DFT results

Task: estimate the r2SCAN result for Zn at an interstitial site in rhombohedral Al3O3N (R-3m, no. 166) (remark: with the framework broken).
Answer: single-atom zinc binding energy in the host -8.59 eV

Q: What does HSE06 give for monoclinic InTe2 (C2/m, no. 12)?
A: The calculated VBM–CBM gap is 0.1 eV.

Q: What does r2SCAN give for B at an interstitial site in orthorhombic Ta3AlC (Cmcm, no. 63)?
A: The excess volume of the cell with one added B atom over the pristine cell is 8.8 Å^3 and the ΔM_tot of the cell on adding one B atom is 0.00 μB.

Q: What does r2SCAN+rVV10 give for monoclinic In3AsTe3 (Cm, no. 8)?
A: The net magnetization is 0.0 μB/atom.

Q: What does RPBE give for Pt6Si5 (P21/m) (face: (0 0 1)) (remark: on (001))?
A: The zero-charge potential calculated with the RPBE functional is 0.22 V and the EDL capacitance calculated with the RPBE functional is 15.4 μF/cm².

Task: estimate the r2SCAN result for orthorhombic FeSiB (Pnnm, no. 58).
Answer: volume 11 Å³/atom

Q: What does HSE06 give for CuCdGaSe3 (Cm)?
A: The calculated minimum vertical gap between the valence and conduction bands is 0.83 eV, the calculated SOC-corrected band gap is 0.80 eV, the crystallographic density Dx is 5.49 g/cm3 and the ΔE vs. competing phases is 24 meV atom⁻¹.

Task: estimate the r2SCAN result for the (001) surface of KCu9Si4 (I4/mcm).
Answer: r2SCAN-calculated hydrogen adsorption energy ΔE_H -0.38 eV, r2SCAN-calculated oxygen adsorption energy ΔE_O -0.41 eV and r2SCAN adsorption energy of H relative to that of O 0.03 eV

Q: What does r2SCAN give for tetragonal CuAlCl4 (P-42c, no. 112)?
A: The bulk modulus B is 15 GPa.

Q: What does G0W0@r2SCAN give for orthorhombic Ba2Ta2O7 (Cmcm, no. 63) (atoms: as cut)?
A: The bandgap calculated with G0W0 is 4.93 eV.

Q: What does r2SCAN give for the (001) surface of Tb2Ir2Be (C2/c)?
A: The specific surface energy is 1.5 J/m^2.

Q: What does HSE06 give for Sr5P8 (C2/m)?
A: The calculated minimum vertical gap between the valence and conduction bands is 1.93 eV and the calculated SOC-corrected band gap is 1.83 eV.

Q: What does r2SCAN+rVV10 give for triclinic FeC3O3S (P-1, no. 2)?
A: The bulk modulus B is 11 GPa.

Q: What does r2SCANh give for monoclinic Hg2ZnTe3 (Cc, no. 9)?
A: The calculated minimum vertical gap between the valence and conduction bands is 0.66 eV and the crystallographic density Dx is 7.19 g/cm3.

Task: estimate the HSEsol result for PbGa2Te2Se2 (Pccn) (no spin).
Answer: E_form -0.5 eV per atom

Q: What does r2SCAN+rVV10 give for the (01-12) surface of PbMgF6 (R-3)?
A: The semilocal electron affinity χ = E_vac − EC is 7.15 eV and the ionization potential (semilocal DFT) is 11.17 eV.

Q: What does a hybrid's calculation of manganese's light (HSE06 ΔSCF on r2SCAN+U's structure, scaled to measurement) give for Sr4CaO5 (I4/m)?
A: The Mn²⁺ emission energy is 1.946 eV.

Task: estimate the r2SCAN result for HfTi5N5 (C2/m).
Answer: elastic shear modulus 142 GPa and E 358 GPa

Q: What does GW (G0W0@HSE06) give for Hg3CdTe4 (P-43m) (start: HSE06)?
A: The calculated VBM–CBM gap is 0.6 eV.

Q: What does r2SCAN give for the (001) surface of TiCu3Zn (Cmcm)?
A: The r2SCAN E_ads(H2, molecular) is -0.42 eV.

Q: What does r2SCAN give for Co10GeB3 (Fm-3m)?
A: The net magnetization is 0.8 μB/atom.

Q: What does r2SCAN give for a neutral La vacancy in La2Rh4Ga3 (Cmce) (La-rich)?
A: The E_f is 3.9 eV.

Task: estimate the r2SCAN result for rock-salt SrTe (Fm-3m).
Answer: elastic shear modulus 22 GPa and E 56 GPa

Q: What does r2SCAN+rVV10 give for tetragonal TiPt2Cu (P4/mmm, no. 123)?
A: The elastic shear modulus is 64 GPa and the E is 176 GPa.